HfNbGe2 (Imm2) by r²SCAN+SOC => volume per atom 19.3 A^3/atom
LaInAl₃ (I4mm) by DFT (LDA) => density of states within about 0.2 eV of the Fermi energy 0.478 states/eV per atom
SnSi₃ (Pmma), uniaxial strain ∥ [001]: -1% by DFT-r2SCAN => density of states within about 0.2 eV of the Fermi energy 0.087 states/eV per atom, strain energy E_s 0.741 meV atom⁻¹, uniaxial stress (tension positive) -1.019 GPa
Mn₂Sn (P4/nmm) by MS-B86bl => density of states within about 0.2 eV of the Fermi energy 0.633 states/eV per atom, spin polarization around the Fermi energy -27.38 %, highest spin moment of any atom 3.728 μ_B
Pb₅SnS₅Te (P3m1) by rVV10 => B_0 34 GPa
MgFeF₆ (R3̄) by DFT-PBEsol (remark: doubtful: two programs disagree under PBEsol) => volume per atom 12.7 A^3/atom
K₂SrCd₂S₄ (C2/m) by MACE-MPA-0 (machine-learned potential) => volume per atom 28.6 A^3/atom
CdZn₂Te₃ (P3m1), pressure: 1.5 GPa by DFT-HSE06 => lowest optical-branch frequency at the BZ center (negative for an imaginary mode) 30.94 cm⁻¹
Y2C electride (R-3m), +0.8% biaxial strain in the (0001) plane by DFT-r2SCAN (remark: without LO-TO splitting) => top zone-centre optical mode 391 cm⁻¹
CdHgO₂ (P6₃/mmc) by r²SCAN+D3(BJ)-ATM => volume per atom 16.3 A^3/atom [experiment: CdHgO2 (C2/m): volume = 15.04 Å³/atom (diffraction)]
L12 ZrPt3 (Pm-3m), -0.75% biaxial strain in the (001) plane by DFT-HSE06 => theoretical energy band gap 0.00 eV
V₃C₂ (R3̄c) by DFT-PBEsol => formation energy per atom -0.57 eV per atom